Computed values

| Formula | Symmetry | System | Functional | Remark | Result | experimental value |
|---|---|---|---|---|---|---|
| BiSbTe3 | R3m, rhombohedral | at 3 GPa | PET-OMat-S+D3(BJ) (machine-learned potential) | - | volume per atom 30.7 Å^3/atom | - |
| AuTlSeTe | P3m1, trigonal | at 2 GPa | PET-OMat-S (machine-learned potential) | - | volume per atom 31.1 Å^3/atom | - |
| MgY2Te4 | P-6m2, hexagonal | -1% biaxial strain in the (0001) plane | DFT (PBE) | - | unit-cell edge length a 5.169 Å; c 12.17 Å; density 4.200 g/cc; average nearest-neighbor distance ⟨d_NN⟩ 2.882 Å; distance from magnesium to the closest atom in its first coordination shell 2.906 Å; longest Mg bond length in the first coordination shell 2.985 Å | - |
| BaSrZr2O6 | Imm2 | +2.4% uniaxial strain along [001] | DFT (PBE) | - | volume per atom 14.8 Å^3/atom | - |
| MgZn3O4 | I-42m | - | HSE06@PBE | - | computed minimum vertical band gap 2.992 eV | MgZn3O4 (alloy, P63mc): band gap 3.83 eV (film, optical absorption) |
| Pb2ZrTiO6 | I4/m, tetragonal | +1.5% biaxial strain in the (001) plane | DFT-LDA | doubtful: the result may have an error that comes from the set-up or the analysis | electron effective mass m* 0.76 m0 | - |
| MoWS4 | P-6m2 | -1% biaxial strain in the (0001) plane | PBE+D3(BJ) | - | strain along the (0001) plane normal 0.340 % | - |
| SnGe2Si3N8 | Pm, monoclinic | +1% uniaxial strain along [001] | GLLB-SC | - | computed electronic band gap 4.00 eV | - |
| Hf2Ti2NbN5 | Cm | +2% uniaxial strain along [001], other dimensions held | DFT (PBEsol) | - | computed electronic band gap 0.00 eV | - |
| IrPt | R-3m, rhombohedral | +3% biaxial strain in the (10-10) plane, other dimensions held | MACE-MPA-0 (machine-learned potential) | - | energy difference ΔE with respect to the unstrained lattice 52.78 meV/atom; average of the two in-plane principal stresses (tension taken as positive) 17.14 GPa | - |
| SnGeO4 | P-421m, tetragonal | - | r2SCAN meta-GGA | - | electron effective mass m* 0.22 m0 | - |
| NiCu2 | I4/mmm, tetragonal | - | rev-vdW-DF2 | doubtful | mean density of states in a window of roughly ±0.2 eV centred on E_F 0.649 states/eV per atom | - |
| h-BN | P63/mmc, hexagonal | +2.4% biaxial strain in the (0001) plane, other dimensions held | DFT-LDA | - | computed minimum vertical band gap 3.241 eV | BN (hexagonal (layered), P63/mmc): smallest direct gap 6.42 eV (film, 300 K, photocurrent excitation spectroscopy) |
| LaScO3 | Pnma, orthorhombic | on the lattice of LaLuO3 | r2SCAN meta-GGA | - | electron effective mass m* 1.46 m0 | - |
| Cu | Fm-3m | - | DFT (PBEsol) | - | mean density of states in a window of roughly ±0.2 eV centred on E_F 0.299 states/eV per atom; average Fermi velocity 10.94 10⁵ m/s; VRH shear modulus G 58.82 GPa; Hill-averaged Young's modulus 157.8 GPa; Voigt-Reuss-Hill Poisson ratio ν_VRH 0.341; longitudinal acoustic velocity (polycrystalline average) 5.146 km s⁻¹ | shear modulus 46 GPa (298 K, annealed), Young's modulus 130 GPa (fcc, 298 K), Poisson's ratio 0.343 (A1 (fcc)), longitudinal speed of sound 4760 m/s (fcc) |
| CrMnNi2As2 | P-62m, hexagonal | +1% biaxial strain in the (0001) plane | PET-OMat-S (machine-learned potential) | - | volume per atom 13.4 Å^3/atom | - |